Q: What does DFT (r2SCAN) give for Ba2Ca(PO4)2 [C2/m]?
A: The formation energy is -3.09 eV/atom.

Task: estimate the DFT (r2SCAN) result for LuSbO4 [P2/c, monoclinic].
Answer: formation energy -2.58 eV/atom

Task: estimate the hybrid DFT (HSE06) result for CsNaHfF6 [Amm2].
Answer: formation energy -3.47 eV/atom

Task: estimate the DFT (r2SCAN) result for Pb3Zn2F10 [Immm, orthorhombic] (spin polarization neglected).
Answer: formation energy -2.48 eV/atom

Task: estimate the r2SCAN+rVV10 result for GeOF2 [Cmc21, orthorhombic].
Answer: formation energy -2.28 eV/atom

Q: What does DFT (r2SCAN) give for Li2EuSn [Fm-3m, cubic]?
A: The formation energy is -0.56 eV/atom.

Task: estimate the r2SCAN+rVV10 result for Cs3GdSe3 [P63/m, hexagonal].
Answer: formation energy -1.41 eV/atom

Q: What does r2SCAN+U give for Na5Fe4(O2)(PO4)5 [C2, monoclinic]?
A: The formation energy is -2.18 eV/atom.

Task: estimate the PBE0 result for KSc(SO4)2 [C2].
Answer: formation energy -2.05 eV/atom

Task: estimate the hybrid DFT (HSE06) result for Li15Lu16AuO32 [Pmm2].
Answer: formation energy -2.95 eV/atom

Task: estimate the hybrid DFT (HSE06) result for CaMoF6 [Fm-3m, cubic].
Answer: formation energy -3.21 eV/atom

Q: What does rev-vdW-DF2 give for PbLuAgS3 [Cmc21, orthorhombic]?
A: The formation energy is -1.06 eV/atom.

Q: What does DFT (r2SCAN) give for LaPtB [I41md, tetragonal]?
A: The formation energy is -0.69 eV/atom.

Task: estimate the DFT (r2SCAN) result for CsIn4S5 [C2/m, monoclinic].
Answer: formation energy -0.83 eV/atom

Q: What does DFT (r2SCAN) give for Co9P [P4/m]?
A: The formation energy is 0.01 eV/atom.

Q: What does r2SCAN+rVV10 give for Cs2ZnMn2Se4 [P42/nnm, tetragonal]?
A: The formation energy is -1.16 eV/atom.

Task: estimate the r2SCAN+rVV10 result for PtAuSe3 [P2/m, monoclinic].
Answer: formation energy -0.27 eV/atom

Q: What does DFT (r2SCAN) give for ScAlBC [P-3m1, trigonal]?
A: The formation energy is -0.61 eV/atom.

Q: What does DFT (r2SCAN) give for Pd4Se [P-421c, tetragonal]?
A: The formation energy is -0.17 eV/atom.

Task: estimate the DFT (r2SCAN) result for Li5FeN2 [Immm, orthorhombic].
Answer: formation energy -0.44 eV/atom

Task: estimate the r2SCAN+rVV10 result for iron(II) oxide [P42/mmc, tetragonal].
Answer: formation energy -1.28 eV/atom
Experimentally, FeO (Fm-3m) has a formation enthalpy of -272 kJ/mol (powder, tabulated thermochemical value).

Q: What does r2SCAN+rVV10 give for NaAgBi2Te4 [Imma, orthorhombic]?
A: The formation energy is -0.40 eV/atom.

Task: estimate the DFT (r2SCAN) result for Sc2O2(SO4) [P-4, tetragonal].
Answer: formation energy -2.78 eV/atom

Q: What does r2SCAN+rVV10 give for NaBiTi2O6 [Amm2]?
A: The formation energy is -2.71 eV/atom.

Task: estimate the r2SCAN+rVV10 result for sodium hexabromoplatinate(IV) [Fm-3m, cubic].
Answer: formation energy -0.92 eV/atom
Experiment gives Na2PtBr6 (phase not stated) a formation enthalpy of -221.8 kcal/mol (298 K).

Task: estimate the r2SCANh result for AcTaO4 [Cmc21, orthorhombic].
Answer: formation energy -3.55 eV/atom

Task: estimate the r2SCAN+rVV10 result for Rb2BaMgBr6 [Fm-3m, cubic].
Answer: formation energy -1.99 eV/atom

Task: estimate the DFT (r2SCAN) result for Mg2PN3 [Cc, monoclinic].
Answer: formation energy -1.04 eV/atom

Q: What does DFT (PBE) give for Cs2TlBr3 [P-3m1, trigonal]?
A: The formation energy is -1.44 eV/atom.

Q: What does r2SCAN+U+rVV10 give for Cs2InCrCl6 [Fm-3m, cubic]?
A: The formation energy is -1.74 eV/atom.

Task: estimate the DFT (r2SCAN) result for B2 AuZn [Pm-3m].
Answer: formation energy -0.22 eV/atom
Experiment gives it a formation enthalpy of -46.1 kJ/mol (298 K).

Task: estimate the DFT (r2SCAN) result for NaBeP [P-6m2, hexagonal].
Answer: formation energy -0.57 eV/atom